First-principles data

Compound; Space group; Functional; Remark; Result; experimental value
FeCuO2; I-42d, tetragonal; r²SCAN+U; -; "maximum on-site magnetic moment 3.65 μ_B; μ0M 0.00 T; energy by which FM order is favored over the best competing order -175 meV per magnetic atom"; "FeCuO2 (delafosite, R-3m): ordered moment = 4.4 μB (for Fe); FeCuO2 (delafossite, rhombohedral, R-3m): saturation moment per atom = 1.25 μB (powder, in a saturating field, 8 K, pulsed-field magnetization)"
Fe3Ta3O; Fd-3m, cubic; r2SCAN; -; "maximum on-site magnetic moment 2.66 μ_B; μ0M 0.90 T; absolute spin polarisation at the Fermi level 29 %; energy by which FM order is favored over the best competing order 117 meV per magnetic atom"; -
YCa3Si4; Pmm2, orthorhombic; r2SCAN; the magnetic order is undecided; "maximum on-site magnetic moment 0.14 μ_B; μ0M 0.05 T; absolute spin polarisation at the Fermi level 13 %"; -
MoTiSi4; P4/mmm, tetragonal; r2SCAN; the magnetic order is undecided; "maximum on-site magnetic moment 0.11 μ_B; μ0M 0.00 T; absolute spin polarisation at the Fermi level 0.00 %; energy by which FM order is favored over the best competing order 0.0 meV per magnetic atom"; -
LiMnN2; I-42d; r2SCAN; -; "maximum on-site magnetic moment 1.46 μ_B; μ0M 0.00 T; energy by which FM order is favored over the best competing order -10 meV per magnetic atom"; -
Pt2FeSbO8; Cmmm, orthorhombic; r²SCAN+U; -; "maximum on-site magnetic moment 3.98 μ_B; μ0M 0.00 T; energy by which FM order is favored over the best competing order -24 meV per magnetic atom"; -
AlZn2V; P4/mmm, tetragonal; r2SCAN; -; "maximum on-site magnetic moment 1.14 μ_B; μ0M 0.00 T; absolute spin polarisation at the Fermi level 0.00 %; energy by which FM order is favored over the best competing order -11 meV per magnetic atom"; -
Y2Gd2O4TeF2; I4/mmm, tetragonal; HSE06; the magnetic order is undecided; "maximum on-site magnetic moment 6.87 μ_B; μ0M 0.91 T; energy by which FM order is favored over the best competing order 0.0 meV per magnetic atom"; -
TiCoCs4O6; Amm2, orthorhombic; r²SCAN+U; -; "maximum on-site magnetic moment 2.93 μ_B; μ0M 0.00 T; energy by which FM order is favored over the best competing order -3 meV per magnetic atom"; -
MnCrSi4; P6222, hexagonal; r2SCAN; -; "maximum on-site magnetic moment 1.52 μ_B; μ0M 0.00 T; energy by which FM order is favored over the best competing order -30.1 meV per magnetic atom"; -
VRaO3; P63/mmc, hexagonal; r2SCAN; -; "maximum on-site magnetic moment 0.86 μ_B; μ0M 0.17 T; absolute spin polarisation at the Fermi level 100 %; energy by which FM order is favored over the best competing order 33 meV per magnetic atom"; -
Fe2GeN3; Cmc21, orthorhombic; r2SCAN; -; "maximum on-site magnetic moment 3.24 μ_B; μ0M 0.00 T; absolute spin polarisation at the Fermi level 0.00 %; energy by which FM order is favored over the best competing order -277 meV per magnetic atom"; -
TaTiN2; P63/mmc, hexagonal; r2SCAN; the magnetic order is undecided; "maximum on-site magnetic moment 0.28 μ_B; μ0M 0.13 T; absolute spin polarisation at the Fermi level 5 %; energy by which FM order is favored over the best competing order 2 meV per magnetic atom"; -
FeMgPrCaO6; P21, monoclinic; r2SCAN; 4f moments left out; "maximum on-site magnetic moment 2.31 μ_B; μ0M 0.00 T; energy by which FM order is favored over the best competing order -14 meV per magnetic atom"; -
MnF2; Pbcn, orthorhombic; HSE06; -; "maximum on-site magnetic moment 4.25 μ_B; μ0M 0.00 T; energy by which FM order is favored over the best competing order -22 meV per magnetic atom"; MnF2 (rutile, P42/mnm): ordered moment = 5 μB (for Mn)
Fe2TaGa; Fm-3m; r2SCAN; -; "maximum on-site magnetic moment 1.99 μ_B; μ0M 0.00 T; absolute spin polarisation at the Fermi level 0.00 %; energy by which FM order is favored over the best competing order -14 meV per magnetic atom"; -
Cu2NiO2; C2/c; r²SCAN+U; -; "maximum on-site magnetic moment 1.58 μ_B; μ0M 0.00 T; energy by which FM order is favored over the best competing order -2 meV per magnetic atom"; -
NiCoFe4; P4/mmm, tetragonal; r2SCAN; -; "maximum on-site magnetic moment 3.00 μ_B; μ0M 2.37 T; absolute spin polarisation at the Fermi level 68 %; energy by which FM order is favored over the best competing order 32 meV per magnetic atom"; -
γ-Fe2SiO4; Fd-3m; r²SCAN+U; -; "maximum on-site magnetic moment 3.50 μ_B; μ0M 0.00 T; energy by which FM order is favored over the best competing order -6 meV per magnetic atom"; Fe2SiO4 (olivine, Pnma): ordered moment = 4.27 μB (for Fe, 40 K, neutron powder diffraction)
NbVO4; P2/c; r²SCANh; -; "maximum on-site magnetic moment 1.51 μ_B; μ0M 0.00 T; energy by which FM order is favored over the best competing order -12 meV per magnetic atom"; -
Pt2MnTiSi2; Pmn21, orthorhombic; r2SCAN; -; "maximum on-site magnetic moment 3.79 μ_B; μ0M 0.43 T; absolute spin polarisation at the Fermi level 22 %; energy by which FM order is favored over the best competing order 16 meV per magnetic atom"; -
V2BrClF4; P2/m, monoclinic; r²SCAN+U+rVV10; -; "maximum on-site magnetic moment 1.51 μ_B; μ0M 0.00 T; energy by which FM order is favored over the best competing order -19 meV per magnetic atom"; -
Ti16O31; Amm2; r²SCAN+U; -; "maximum on-site magnetic moment 0.33 μ_B; μ0M 0.00 T; energy by which FM order is favored over the best competing order -1 meV per magnetic atom"; -
CuNd2BaO5; Pnma, orthorhombic; r²SCAN+U; 4f moments left out; "maximum on-site magnetic moment 0.65 μ_B; μ0M 0.00 T; energy by which FM order is favored over the best competing order -7 meV per magnetic atom"; -